Calculated properties

When Al3YN4 (Pm) is calculated with DFT-PBEsol, the formation energy is -1.4 eV/atom.
When BP (boron phosphide) (P-6m2) is calculated with SevenNet-l3i5 (machine-learned potential) (remark: doubtful: it relaxed to a cell whose proportions differ from the given one's by over 8%), the energy difference ΔE with respect to the wurtzite phase is 1443 meV per atom.
We ran rigid-ion Morse (force field) on GeSi3O8 (Cmmm) and found that its cell volume per atom is 9 Å^3/atom.
We ran DFT-PBEsol on Co (cobalt) (Fm-3m) and found that its second-order elastic constant C12 is 199.1 GPa, its second-order elastic constant C44 is 165.5 GPa and its largest local magnetic moment (spin contribution) is 1.618 μB. In the lab, it shows a C12 of 160 GPa (298 K) and a C44 of 92 GPa (298 K). In the lab, Co (cubic close-packed (fcc), nanocrystalline, Fm-3m) shows an ordered moment of 1.8 μB (film, 21.6 nm, for Co, 300 K, SQUID magnetometry).